DFT results

| formula | space group | case | method | remark | result | expt. |
|---|---|---|---|---|---|---|
| inverse spinel NFO | Imma | - | r2SCAN0 | in the model cell's axes, which needn't be the real crystal's | C11 350 GPa; C12 135 GPa; C13 163 GPa; C33 297 GPa; C44 96.2 GPa; C66 66.6 GPa | - |
| orthorhombic antimony(III) selenide | Pnma | - | HSE | - | computed energy gap 1.49 eV | band gap 1.2 eV (orthorhombic) |
| B2 HfRu | Pm-3m | - | optB86b-vdW | - | heat of formation -0.79 eV/atom | formation enthalpy -183.6 kJ/mol (calorimetry) |
| tetragonal dimercury dichloride | I4/mmm | - | GGA-PBE | - | average volume per atom 31.6 Å3/atom | volume 27.35 Å³/atom (diffraction) |
| bismuthinite (Bi2S3) | Pnma | - | LAK | - | heat of formation -0.40 eV/atom | formation enthalpy -143 kJ/mol (298 K) |
| orthorhombic calcium magnesium silicide | Pnma | - | OFR2 | - | sound velocity, longitudinal 7.04 km/s; v_T 4.38 km/s; θ_D 509 K | - |
| orthorhombic cadmium monoantimonide | Pbca | - | LAK | - | heat of formation -0.15 eV/atom | formation enthalpy -15.1 kJ/mol (298 K) |
| TmPO4 | I41/amd | - | r2SCAN0 | the highest polar mode's | TO phonon wavenumber at the Brillouin zone centre 1108 cm-1 | - |
| trigonal Mn4Nb2O9 | P-3c1 | - | r²SCAN | in its own antiferromagnetic order | net magnetic moment μ 0.00 μ_B/atom | - |
| orthorhombic chromium(III) oxide chloride | Pmmn | - | r²SCAN | - | net magnetic moment μ 1.00 μ_B/atom | - |
| B2 HfRh | - | - | GGA-PBEsol | - | sound velocity, longitudinal 4.02 km/s; v_T 1.27 km/s; θ_D 147 K | HfRh (phase not stated): Debye temperature 270 K (calorimetric, annealed 3 h at 1600 °C, low-temperature specific heat) |
| thio-LISICON Li4GeS4 | - | - | LAK | - | heat of formation -1.23 eV/atom | - |
| orthorhombic bixbyite dimanganese trioxide | - | - | LAK | - | average volume per atom 10.7 Å3/atom | volume 10.43 Å³/atom (diffraction) |
| tetragonal Sc2Co | I4/mcm | - | PBE0 | - | heat of formation -0.09 eV/atom | formation enthalpy -80.2 kJ/mol (give or take 0.02, by direct synthesis calorimetry) |
| tetragonal AGS | - | - | PBE0 | - | C33 79.4 GPa; C44 28.8 GPa; C66 33.9 GPa | C33 75.8 GPa (chalcopyrite, Brillouin scattering), C44 24.9 GPa (average of published measurements), C66 30.8 GPa (tetragonal, single crystal, 298 K) |
| tetragonal sodium tetrahydroborate | P4_2/nmc | - | SCAN | - | average volume per atom 8.7 Å3/atom | - |
| triclinic niobium(V) bromide | P-1 | using the r2SCAN-rVV10 relaxed structure | DD-r2SCANH with spin-orbit coupling | - | computed energy gap 2.88 eV | NbBr5 (phase not stated): band gap 2.0 eV |
| tetragonal CsPb2Br5 | - | - | r2SCAN-L | - | unit-cell parameter a 8.531 Å; c-axis length 15.397 Å | a = 8.48, c = 15.25 Å (body-centered tetragonal, 300 K) |
| epsilon-iron monosilicide | P2_13 | - | PBE0 | in its own antiferromagnetic order | net magnetic moment μ 0.00 μ_B/atom | FeSi (phase not stated): saturation moment per atom 0.1 μB (5 K, disordered alloy, per Fe atom, magnetisation measurements) |
| A15 Ti3Ir | - | - | GGA-PBE | - | average volume per atom 15.8 Å3/atom | volume 15.71 Å³/atom (diffraction) |
| monoclinic diboron trisulfide | P2_1/c | - | LAK | - | average volume per atom 20.8 Å3/atom | volume 20.04 Å³/atom (diffraction) |
| chalcopyrite silver indium diselenide | I-42d | - | r2SCAN+rVV10 | - | cohesive energy 3.30 eV/atom | cohesive energy 3.122 eV per atom (heat of atomization) |
| BiTeCl | P63mc | - | MS2 | - | heat of formation -0.59 eV/atom | formation enthalpy -165 kJ/mol (give or take 0.023, at 298 K, from vapour pressures) |
| orthorhombic LaFeO3 | Pnma | - | HSEsol | - | computed smallest valence-to-conduction band separation at the same k-point 3.54 eV | - |